Calculations on CsCoO2 (I-42d) with r2SCAN+U+rVV10 fit to orders, Monte Carlo yield a Néel temperature by the fit to orders of 728 K. Experimentally, CsCoO2 (Cmce) has a Néel temperature of 423.7 K (by muon-spin relaxation).
Calculations on WCrPb2O6 (I4mm, tetragonal) (transition: Néel) with r2SCAN+U fit to orders, Monte Carlo yield a Néel temperature by the fit to orders of 162 K.
Calculations on MnBaO2 (P21/c, monoclinic) (transition: Néel) with r2SCAN+U fit to orders, Monte Carlo yield a Néel temperature by the fit to orders of 244 K.
Calculations on CsFeF4 (P4/mmm) with r2SCAN+U fit to orders, Monte Carlo yield a Néel temperature by the fit to orders of 202 K. In experiments on CsFeF4 (P4/nmm), the Néel temperature is 160 K.
With r2SCAN+U fit to orders, Monte Carlo, we obtain for alpha-ferric oxide (transition: Néel) a Néel temperature by the fit to orders of 785 K. Experimentally, it has a Néel temperature of 680 °C (α, approximate).
With r2SCAN+U+rVV10 fit to orders, Monte Carlo, we obtain for rubidium cobalt trichloride (Pm-3m, cubic) (transition: Néel) a Néel temperature by the fit to orders of 210 K. As measured, RbCoCl3 (phase not stated) has a Néel temperature of 28 K (upper transition, to partly ordered 3D phase).
Calculations on FeCsO2 (I-42d, tetragonal) with r2SCAN+U fit to orders, Monte Carlo yield a Néel temperature by the fit to orders of 843 K.
With r2SCAN+U fit to orders, Monte Carlo, we obtain for CoF3 (Imma) a Néel temperature by the fit to orders of 421 K. In the lab, CoF3 (perovskite) shows a Néel temperature of 460 K.
Calculations on FeMnF5 (C2, monoclinic) with r2SCAN+U fit to orders, Monte Carlo yield a Néel temperature by the fit to orders of 243 K.
With r2SCAN+U fit to orders, Monte Carlo, we obtain for V2RaF6 (P63/mmc, hexagonal) (transition: Néel) a Néel temperature by the fit to orders of 128 K.
With r2SCAN+U fit to orders, Monte Carlo, we obtain for α-FeSO4 (Cmcm) a Néel temperature by the fit to orders of 19 K. Experiment gives FeSO4 (Cmcm) a Néel temperature of 21 K (CrVO4 type).
Calculations on FeGe2S5 (C2221, orthorhombic) (transition: Néel) with r2SCAN fit to orders, Monte Carlo yield a Néel temperature by the fit to orders of 272 K.